{"formula": "cubic cobalt distannide", "sg": "Fm-3m, cubic", "xc": "MACE-MPA-0 (machine-learned potential)", "mean atomic volume [A^3/atom]": 20, "measured": "CoSn2 (I4/mcm): volume 18.42 Å³/atom (diffraction)"}
{"formula": "Al6P2As3Sb", "sg": "Pmm2", "xc": "r2SCAN", "remark": "without LO-TO splitting", "highest-frequency Γ mode without LO–TO splitting [cm^-1]": 436}
{"formula": "tetragonal Lu-Zn-Sn compound LuZnSn2", "sg": "P4/nmm, tetragonal", "xc": "r2SCAN", "electronic DOS in a window of about ±0.2 eV centered on the Fermi energy [states/eV per atom]": 0.376}
{"formula": "cubic magnesium thallium nitride (Mg6Tl2N)", "sg": "Fm-3m, cubic", "xc": "HSEsol+SOC", "mean atomic volume [A^3/atom]": 19}
{"formula": "tetragonal V-Pd-Ag compound VPd2Ag", "sg": "P4/mmm, tetragonal", "xc": "PBEsol", "Debye temperature from elastic wave velocities [K]": 344.9}
{"formula": "tetragonal cadmium platinum arsenide (CdPt5As)", "sg": "P4/mmm, tetragonal", "xc": "r2SCAN", "lowest optical phonon frequency at Γ (imaginary shown as negative) [cm^-1]": 65.61}
{"formula": "orthorhombic Y2S2Se", "sg": "Immm, orthorhombic", "xc": "HSE06", "mean atomic volume [A^3/atom]": 28}
{"formula": "B2 ruthenium monosilicide", "xc": "PBEsol", "incompressibility [GPa]": 280}
{"formula": "rhombohedral V-Nb compound VNb4", "sg": "R-3m, rhombohedral", "case": "in the VMo4 lattice", "xc": "HSEsol+SOC", "calculated electronic band gap [eV]": 0.0}
{"formula": "hexagonal gold nickel oxide (AuNiO2)", "sg": "P6_3/mmc, hexagonal", "xc": "HSE06", "net magnetic moment μ [μB/atom]": 0.3}
{"formula": "tetragonal Sc2AsSe", "sg": "P4/mmm, tetragonal", "xc": "PBEsol", "remark": "without LO-TO splitting", "highest-frequency Γ mode without LO–TO splitting [cm^-1]": 260}
{"formula": "rhombohedral RbLi2SbBr6", "sg": "R-3, rhombohedral", "case": "+1.6% (0001) biaxial strain", "xc": "HSE06", "unit-cell edge length a [Å]": 7.073, "c lattice constant [Å]": 24.70, "density [g/cm3]": 3.261, "⟨dNN⟩ [Å]": 2.818, "d_min(Li–first shell) [Å]": 2.733, "maximum distance from Li to its first-shell neighbors [Å]": 2.877}
{"formula": "orthorhombic InAl4As4Sb", "sg": "Imm2, orthorhombic", "xc": "PBEsol", "remark": "without LO-TO splitting", "highest-frequency Γ mode without LO–TO splitting [cm^-1]": 364}
{"formula": "tetragonal vanadium tungsten titanium silicide (VW2TiSi8)", "sg": "P4/mmm, tetragonal", "xc": "PBEsol", "incompressibility [GPa]": 197}
{"formula": "cubic Mn-Pb compound Mn3Pb", "sg": "Pm-3m, cubic", "xc": "PBEsol", "remark": "not the ground state", "lowest optical phonon frequency at Γ (imaginary shown as negative) [cm^-1]": 129.0}
{"formula": "orthorhombic copper arsenide (Cu2As)", "sg": "Immm, orthorhombic", "xc": "LDA", "electronic DOS in a window of about ±0.2 eV centered on the Fermi energy [states/eV per atom]": 0.272, "average electron speed at the Fermi level [10⁵ m/s]": 8.229}